First-principles data

## monoclinic SnSi5C6 [Cm], biaxial ε∥ = -3.6%, (001) plane
PBEsol results
electron effective mass: 0.36 m_e

## hexagonal ZrN [P63/mmc], uniaxial strain ∥ [11-20]: +1.5%
AM05 results
density of states within about 0.2 eV of the Fermi level: 0.253 states/eV per atom

## tetragonal CaPdCdGa2 [P4/nmm]
PBEsol results
density: 6.572 g/cm³
mean distance to the nearest neighbour: 2.678 Å
lattice constant a: 4.276 Å
lattice constant c: 11.01 Å
mean distance from the Ca site to its 17 nearest neighbours: 3.405 Å

## monoclinic Al6N3PAs2 [Cm]
PBEsol results
shortest distance from N to its first shell of neighbours: 1.884 Å
longest distance from N to its first shell of neighbours: 2.031 Å

## monoclinic ordered Si0.25Ge0.75O2 [C2], uniaxial strain ∥ [010]: +2%
GLLB-SC results
hole mass (harmonic mean over directions): 3.392 m_e

## monoclinic AlCl3 [C2/m], biaxial ε∥ = +1.2%, (001) plane
HSE06@PBE results
calculated smallest direct gap: 6.689 eV

## rhombohedral Mn2Fe4HgGe [R-3m]
SevenNet-l3i5 (machine-learned potential) results
remark: not the ground state; doubtful: it relaxed to a cell whose proportions differ from the given one's by over 8%
elastic constant C44: 57.36 GPa
Poisson's ratio (Hill average): 0.398
longitudinal speed of sound in a polycrystal: 4.630 km/s
transverse speed of sound in a polycrystal: 1.903 km/s
elastic Debye temperature: 272.4 K

## phenacite-type Ge3N4
r2SCAN results
static dielectric constant: 9
expt.: Ge3N4 (amorphous): static permittivity = 8 (film, vapor deposited, average over growth temperatures)

## Co3Fe [Pm-3m]
MACE-MPA-0 (machine-learned potential) results
remark: without LO-TO splitting
highest zone-center phonon: 216 cm-1

## Sr3Ti2HfO9 [P4/mmm], +2.25% biaxial strain in the (001) plane
PBE results
mean in-plane stress, positive in tension: 7.238 GPa

## rhombohedral TaNbVC2 [R3m]
MS2 results
density of states within about 0.2 eV of the Fermi level: 0.369 states/eV per atom

## cubic Ti4CoIr3Sb4 [P-43m]
PBEsol results
lattice constant a: 6.040 Å
density: 9.902 g/cm³
mean distance to the nearest neighbour: 2.572 Å

## monoclinic C2SiN4 [Cc], sheared by +0.75% between the [010] and [001] axes
MACE-MPA-0 (machine-learned potential) results
energy relative to the unstrained cell: 0.127 meV/atom
shear stress: 0.702 GPa

## NbMnPb [P-62m], on the lattice of NbMnGe
PBEsol results
calculated band gap: 0.0 eV

## hexagonal diamond (C), (0001)-plane biaxial strain: +2%, cell clamped out of plane
rSCAN results
electron effective mass: 0.38 m_e
expt.: unstrained C (diamond, Fd-3m): electron mass = 0.386 m_e (single crystal, conductivity, time-resolved cyclotron resonance)

## monoclinic AgSbCl4 [C2/m], biaxial ε∥ = +2%, (100) plane
PBE+D3(BJ) results
remark: doubtful
hole mass (harmonic mean over directions): 2.241 m_e

## pyrochlore Lu2Ti2O7
PBEsol results
volume: 11 Å³/atom

## monoclinic Cu2InScO4 [P2/m]
MACE-MPA-0+D3(BJ) (machine-learned potential) results
remark: without LO-TO splitting
highest zone-center phonon: 640 cm-1

## rhombohedral Al4C3 [R-3m], biaxial ε∥ = +3%, (0001) plane
PBEsol results
static dielectric constant: 20

## Co [Fm-3m]
r2SCAN results
density of states at the Fermi level: 0.619 states/eV per atom
mean Fermi velocity: 5.600 10⁵ m/s
spin polarisation near the Fermi level: -58.74 %
shear modulus (Hill average): 105.7 GPa
Young's modulus (Hill average): 271.4 GPa
elastic constant C11: 282.3 GPa
expt.: Young's modulus = 199.7 GPa (β (fcc), 298 K), C11 = 225 GPa (298 K); Co (P63/mmc): shear modulus = 76.5 GPa

## monoclinic ordered Hf0.25Ti0.75O2 [C2/m], sheared by +0.75% between the [100] and [010] axes
GFN1-xTB (tight binding) results
calculated smallest direct gap: 1.407 eV

## GeSi2N4 [Pm], +3% uniaxial strain along [010]
GFN1-xTB (tight binding) results
volume: 12 Å³/atom

## tetragonal ordered In0.5Ga0.5P [P-4m2], using the InGaAs2 cell parameters
PBE results
remark: doubtful
shear modulus (Hill average): 31.58 GPa
Young's modulus (Hill average): 72.64 GPa
elastic constant C11: 78.44 GPa
elastic constant C12: 7.04 GPa
elastic constant C13: 17.62 GPa
elastic constant C33: 69.86 GPa

## orthorhombic ReB2 [Pmmn]
r2SCAN results
density: 12.54 g/cm³
mean distance to the nearest neighbour: 1.941 Å
lattice constant a: 2.899 Å
lattice constant b: 4.617 Å
lattice constant c: 4.114 Å
mean distance from the Re site to its 8 nearest neighbours: 2.252 Å
expt.: ReB2 (P63/mmc): density = 12.7 g/cm³

## m-ZrO2, biaxial ε∥ = -1.6%, (010) plane
PBE0@PBE results
calculated smallest direct gap: 6.484 eV
expt.: unstrained ZrO2 (monoclinic, P21/c): smallest direct gap = 5.3 eV (electron energy loss spectroscopy)

## orthorhombic In3PAsSb [Imm2]
AM05 results
volume: 30 Å³/atom

## trigonal Si3CGe2 [P3m1], P = 4 GPa
SevenNet-0 (machine-learned potential) results
volume: 16 Å³/atom

## orthorhombic La2ScTaO7 [Cmmm]
PET-MAD-S 1.6 (machine-learned potential) results
volume: 14 Å³/atom

## Cu6FeO4 [P42/nmc]
PBE+U results
largest spin moment on one atom: 3.700 μB

## CsCl-type LaZn
r2SCAN results
remark: without LO-TO splitting
highest zone-center phonon: 117 cm-1

## trigonal Ga2AlN3 [P3m1], P3m1-type order, 17% pairs of dissimilar atoms
HSE06@PBE results
calculated smallest direct gap: 3.435 eV
expt.: Ga2AlN3 (alloy, P63mc): band gap = 4.09 eV (film, photoluminescence peak)

## W2Ni3Co3 [Amm2]
LDA results
density of states within about 0.2 eV of the Fermi level: 0.759 states/eV per atom